As measured, Ca3WO6 (P21/c) has a volume of 12.91 Å³/atom (diffraction). Within r²SCANh, Ca3WO6 (space group P21/c) is found to have a volume of 13 Å³/atom.